Calculated properties

AlGaO$_{3}$ (R3m, rhombohedral), +1% biaxial strain in the (0001) plane, other dimensions held by PBE+D3(BJ) (remark: doubtful) -> harmonic mean of the directional hole effective masses 1.178 mₑ
rock-salt rubidium bromide (Fm-3m, cubic) by HSEsol -> computed band gap E$_{g}$ 5.4 eV [measured: band gap = 7.4 eV (rocksalt)]
Al$_{2}$Li$_{3}$ (R-3m, rhombohedral), on the lattice of Li3In2 by r²SCAN -> average DOS within approximately ±0.2 eV of the Fermi level 0.204 states/eV per atom
NbMoSiC (P-6m2), on the lattice of NbMoAlC by PBE -> average DOS within approximately ±0.2 eV of the Fermi level 0.754 states/eV per atom
B3Sb2As (Imm2) by LDA -> harmonic mean of the directional hole effective masses 0.220 mₑ, enthalpy of mixing ΔH$_{mix}$ from the F-43m end members BAs and BSb 34.04 meV/atom
AlN (aluminum nitride), -1.2% uniaxial strain along [1-100] by PBEsol -> cell parameter a 3.090 Å, lattice parameter c 5.000 Å, volumetric mass density 3.267 g/cm3, mean nearest-neighbour distance 1.885 Å, d$_{min}$(Al–first shell) 1.885 Å, maximum distance from Al to its first-shell neighbors 1.903 Å [measured: unstrained AlN (P63mc): density = 3.25 g/cm³ (ceramic); unstrained AlN (hexagonal, P63mc): a = 3.11, c = 4.979 Å]
Ca$_{4}$Se$_{3}$O (Pm-3m, cubic) by LDA -> average electron effective mass 0.36 mₑ
vacancy-ordered double perovskite caesium hafnium iodide by PBEsol -> volume per atom 43 Å³/atom [measured: volume = 43.46 Å³/atom (diffraction)]